| Formula | Space group | System | Functional | Remark | Result | measured |
|---|---|---|---|---|---|---|
| trigonal La3GeS2 | P-3m1, #164 | - | AM05 | - | density of states within about 0.4 eV of the Fermi energy 0.559 states/eV per atom | - |
| AlB2-type CrB2 | - | - | HSE06 hybrid DFT | - | density of states within about 0.4 eV of the Fermi energy 0.173 states/eV per atom; spin polarisation near the Fermi level 16.19 %; max. atomic spin moment m_s 2.434 μB | ordered moment 0.5 μB (for Cr, in a cycloidal order, by neutron scattering, on a very thin sample) |
| tetragonal ScRh2PtB | P4/mmm, #123 | neutral antisite Pt on the Rh sublattice, 30-site supercell | HSE06 hybrid DFT | - | density of states within about 0.4 eV of the Fermi energy 0.266 states/eV per atom | - |
| tetragonal Fe3Si | P4/mmm, #123 | neutral Fe vacancy (next to 4 Fe and 4 Si), 32-site supercell | optPBE-vdW | - | density of states within about 0.4 eV of the Fermi energy 0.841 states/eV per atom; spin polarisation near the Fermi level 16.33 %; net spin magnetisation per cell 29.04 μB; max. atomic spin moment m_s 2.355 μB | - |
| monoclinic MnFeCo3Ni3 | C2/m, #12 | - | HSE06 hybrid DFT | - | density of states within about 0.4 eV of the Fermi energy 0.231 states/eV per atom; spin polarisation near the Fermi level -13.65 %; max. atomic spin moment m_s 3.759 μB | - |
| tetragonal Pd12CuSn3 | P4/mmm, #123 | neutral antisite Cu on the Pd sublattice (site 2 of 5), 32-site supercell | HSEsol | - | density of states within about 0.4 eV of the Fermi energy 0.445 states/eV per atom | - |
| orthorhombic V3CuAg | Fmm2, #42 | - | SOGGA | - | density of states within about 0.4 eV of the Fermi energy 0.839 states/eV per atom | - |
| monoclinic Ru2NiCu | P2/m, #10 | neutral antisite Ni on the Cu sublattice, 32-site supercell | HISS | - | density of states within about 0.4 eV of the Fermi energy 0.765 states/eV per atom | - |
| tetragonal Nb14VPt | P4/mmm, #123 | Ti dopant on a Nb site (site 1 of 5), site fraction 1/28 | DFT (PBEsol) | - | density of states within about 0.4 eV of the Fermi energy 1.065 states/eV per atom | - |
| tetragonal CrCo2Zn2 | I4/mmm, #139 | neutral Cr vacancy, 25-site supercell | HSE06 hybrid DFT | - | density of states within about 0.4 eV of the Fermi energy 0.484 states/eV per atom | - |
| Sr2NiPt5Ga8 | I4/mmm | close pair | HISS | doubtful | density of states within about 0.4 eV of the Fermi energy 0.309 states/eV per atom | - |
| Ti2InN | P63/mmc | - | HSE06 hybrid DFT | - | density of states within about 0.4 eV of the Fermi energy 0.382 states/eV per atom | - |
| monoclinic HfSc8Ge3N3 | Cm, #8 | two widely spaced dopants | HSE06 hybrid DFT | - | density of states within about 0.4 eV of the Fermi energy 0.438 states/eV per atom | - |
| Rh3Mg2Ga | P4/mmm | - | r2SCAN meta-GGA | - | density of states within about 0.4 eV of the Fermi energy 0.397 states/eV per atom | - |
| Cu3Au-type VIr3 | - | - | HISS | - | density of states within about 0.4 eV of the Fermi energy 0.316 states/eV per atom | - |
| VCr5 | Cmmm | neutral Cr vacancy (next to 8 Cr), 24-atom cell | r2SCAN meta-GGA | - | density of states within about 0.4 eV of the Fermi energy 0.715 states/eV per atom | - |